DFT results

Calculations on Li₄TeSeS₄ (C2/m, #12) with SevenNet-l3i5 (machine-learned potential) (remark: doubtful: it relaxed to a cell whose proportions differ from the given one's by over 8%) yield a lowest q = 0 optical phonon frequency ν_opt (minus sign if imaginary) of -140.3 cm-1. Calculations on Sc₂In₃N₅ (Imm2, #44) with PET-OMat-S (machine-learned potential) yield a volume of 15.5 Å3/atom. Calculations on Li₂Lu₂STe₃ (C2, #5) with DD-r²SCANH yield a computed band gap of 3.49 eV. Calculations on Eu₃Mg₂Cu₂P₄ (P3̄m1, #164) with hybrid DFT (HSE06) yield a single-crystal elastic constant C44 of 48.25 GPa, a largest on-site spin moment of 6.954 Bohr magnetons, a polycrystalline Poisson's ratio ν (Hill average) of 0.197, a polycrystalline longitudinal elastic wave velocity v_l of 4.888 km/s, a polycrystalline shear wave velocity of 3.004 km/s and an elastic Debye temperature θ_D of 355.9 K. When YC2 (I4/mmm) is measured, the formation enthalpy is -26 kcal/mol, or -0.376 eV/atom (298.15 K). With RPA@r²SCAN, we obtain for yttrium dicarbide (P6/mmm, #191) (remark: doubtful: it includes the strain energy of another functional's geometry) a formation enthalpy of 0.73 eV/atom. Calculations on Ba4SiGe (R-3m) with hybrid DFT (HSE06) yield a computed smallest valence-to-conduction band gap at the same k-point of 0.386 eV. Measurements on unstrained CdSe (wurtzite, P63mc) find a thermal conductivity of 6.2 W/(m K) (single crystal). With DFT-PBEsol, we obtain for zinc-blende cadmium selenide (F4̄3m, #216) (+1% biaxial strain parallel to (110)) a lowest q = 0 optical phonon frequency ν_opt (minus sign if imaginary) of 164.3 cm-1, an average lattice thermal conductivity at 300 K of 9.261 W/(m K) and a direction-averaged lattice contribution to the thermal conductivity at 300 K with every element isotopically pure of 9.588 W/(m K). With hybrid DFT (HSE06), we obtain for AuAg₂Zn (I4/mmm, #139) (remark: doubtful: it includes the strain energy of another functional's geometry) a formation enthalpy of -0.11 eV/atom. Calculations on Y₂Sc₂Si₂N (I4/mmm, #139) with hybrid DFT (HSE06) yield a volume of 19.6 Å3/atom. Calculations on Ga2AlPAs2 (I-4m2) (+1.6% biaxial strain in the (001) plane) with DFT (LDA) yield a computed smallest valence-to-conduction band gap at the same k-point of 1.063 eV. With DFT (r2SCAN), we obtain for Ba₂Ag₅LaSe₅S (Cm, #8) (-1% biaxial strain parallel to (010)) (remark: without LO-TO splitting) a highest-frequency Γ mode without LO–TO splitting of 231 cm-1. Calculations on CaPdCu₄ (F4̄3m, #216) with HISS yield a computed band gap of 0.00 eV. Calculations on ScPt2Zn3 (P6/mmm) (+1% biaxial strain in the (0001) plane) with N12 yield a density of states within about 0.2 eV of the Fermi energy of 0.585 states/eV per atom, an E_strained − E_unstrained of 2.022 meV per atom and an average in-plane normal stress (+ tensile, − compressive) of 2.129 GPa. Calculations on tetragonal diplatinum silicide (-2.4% biaxial strain parallel to (100)) with HSE12 yield a density of states within about 0.2 eV of the Fermi energy of 0.212 states/eV per atom, a mean Fermi speed of 11.77 10⁵ m/s, an E_strained − E_unstrained of 18.00 meV per atom and an average in-plane normal stress (+ tensile, − compressive) of -7.661 GPa. With HISS, we obtain for La₃MnSb (P4mm, #99) a lowest q = 0 optical phonon frequency ν_opt (minus sign if imaginary) of -144.1 cm-1. Calculations on costibite (cobalt antimony sulfide) with PET-OMat-S (machine-learned potential) yield a formation enthalpy of -0.36 eV/atom. Calculations on Sn3Si2 (I41/amd) with hybrid DFT (HSE06) yield a bulk modulus B of 59 GPa. With DFT (r2SCAN), we obtain for Sc₃NiCu₂ (P4/mmm, #123) (at the lattice parameters of Sc₃NiZn₂) a ρ_ph(300 K) in the ab plane of 21.98 μΩ cm, an e-ph resistivity at 300 K (I ∥ c) of 34.15 μΩ cm, an EPC constant λ of 0.486 and an electronic mean free path at T = 300 K of 3.965 nm. With hybrid DFT (HSE06), we obtain for SnPbGe₄S₂Te₄ (Cm, #8) (+1.5% biaxial strain parallel to (001)) a longest Sn–X distance (X = first-shell neighbor) of 2.715 Å and an ε_⊥ (normal to the (001) plane) of -1.315 %. With hybrid DFT (HSE06), we obtain for BaFeZnF₆ (P312, #149) (remark: doubtful: the result may have an error that comes from the set-up or the analysis) a lowest q = 0 optical phonon frequency ν_opt (minus sign if imaginary) of -608.2 cm-1. Calculations on LuHfNbO6 (P-31c) with DFT (r2SCAN) yield a formation enthalpy of -3.45 eV/atom. Measurements on Hf2Ge (I4/mcm) find a band gap of 0 eV (metallic, no gap). Calculations on Hf2Ge (I4/mcm) with vdW-DF-C09 yield a computed band gap of 0.00 eV. Calculations on Pt2SeS (Fmmm) (-0.75% uniaxial strain along [100]) with OFR2 yield a volume of 19.9 Å3/atom. Calculations on SrPbSO₆ (P312, #149) with DFT (r2SCAN) (remark: without LO-TO splitting) yield a highest-frequency Γ mode without LO–TO splitting of 713 cm-1.